DFT results

formula & symmetry & system & theory & remark & result & experiment \\
\hline
Zr3Au5 & #123 & - & PET-OMat-S (machine-learned potential) & without LO-TO splitting & highest-frequency Γ mode without LO–TO splitting 177 1/cm & - \\
molybdenum diselenide & #187 & - & r2SCAN+rVV10 & - & electron effective mass 0.62 mₑ & MoSe2 (P63/mmc): electron mass 0.8 m_e (monolayer) \\
ScTiTaO6 & #163 & - & r2SCAN & - & E_form -3.41 eV atom⁻¹ & - \\
TaMn2In & #123 & - & PBEsol+SOC & - & calculated band gap 0.00 eV & - \\
Hg2Cd2S3Te & #99 & - & r2SCAN & - & calculated band gap 0.00 eV & - \\
manganese tetraboride & #58 & +1% equibiaxial strain in (100) & PBEsol & - & volume 7.2 Å³ per atom & unstrained MnB4 (C2/m): volume 7.33 Å³/atom (diffraction) \\
Ba2LaNbO6 & #12 & - & SevenNet-l3i5+D3(BJ) (machine-learned potential) & - & Hill shear modulus 42.68 GPa; Young's modulus (Voigt–Reuss–Hill average) 114.8 GPa; isotropic Poisson ratio (VRH) 0.344; longitudinal wave speed c_L in a polycrystal 5.423 km s⁻¹; polycrystalline shear wave velocity 2.642 km s⁻¹; θ_D from elastic constants 348.1 K & - \\
BaCa3Ge4O12 & Pm & -3.6% biaxial strain in the (100) plane & PBEsol & - & distance from calcium to the furthest atom in its first coordination sphere 2.615 Å; out-of-plane strain normal to (100) 2.276 % & - \\
Sc5Hf3C8 & #166 & - & PBEsol & - & volume 12.3 Å³ per atom & - \\
PdSi2 & #58 & - & PET-MAD-S 1.6 (machine-learned potential) & without LO-TO splitting & highest-frequency Γ mode without LO–TO splitting 421 1/cm & - \\
Cu4PtAl5 & P4/mmm & - & HSE06 & without LO-TO splitting & highest-frequency Γ mode without LO–TO splitting 365 1/cm & - \\
Zr4FeGa & #124 & - & PET-OMat-S (machine-learned potential) & - & volume 19.8 Å³ per atom & - \\
PtNO2F6 & #65 & -0.8% strain applied along the [010] axis & HSE06+D3(BJ) & - & magnetic moment 0.10 μ_B/atom & - \\
Nb3Si2 & #127 & under an applied pressure of 10 GPa & SCAN & - & calculated band gap 0.00 eV & - \\
Zn4MnSe4Te & #82 & in the Cd4MnSe4Te lattice & TM & - & magnetic moment 0.50 μ_B/atom & - \\
AlIn3S4 & C2/m & Cm order with 50% unlike pairs & HSE06 & - & calculated band gap 2.16 eV & - \\
Cs2NaYbI6 & #225 & - & HSE06 & - & electron effective mass 0.90 mₑ & - \\
ZnLa2C2 & #139 & - & r2SCAN & - & DOS within ~0.2 eV of E_F 0.282 states/eV per atom & - \\
Pt2PbGa2 & P63/mmc & on the lattice of Pt2PbSi2 & BEEF-vdW & - & DOS within ~0.2 eV of E_F 0.363 states/eV per atom & - \\
Ge2CdBr6 & #162 & - & r2SCAN+rVV10 & - & E_form -0.91 eV atom⁻¹ & - \\
BiGa2AlN4 & #42 & - & r2SCAN & - & calculated band gap 0.30 eV & - \\
Hf2TiRu & #123 & - & PBEsol & - & volume 17.8 Å³ per atom & - \\
Cu9Cd2Ge & P4/mmm & - & r2SCAN & - & E_form 0.06 eV atom⁻¹ & - \\
Co2Pt2Cu3 & #12 & +0.75% equibiaxial strain in (001) & HSE03 & - & DOS within ~0.2 eV of E_F 0.333 states/eV per atom; spin polarisation near the Fermi level -28.67 %; maximum atom-resolved spin moment 2.329 μ_B & - \\